Zr2Te4O11Br2 (P-1): calculated and measured properties

Volume
- calculated, r2SCAN+rVV10: 17.42 Å³/atom
- lab: 17.41 Å³/atom (100 K, diffraction)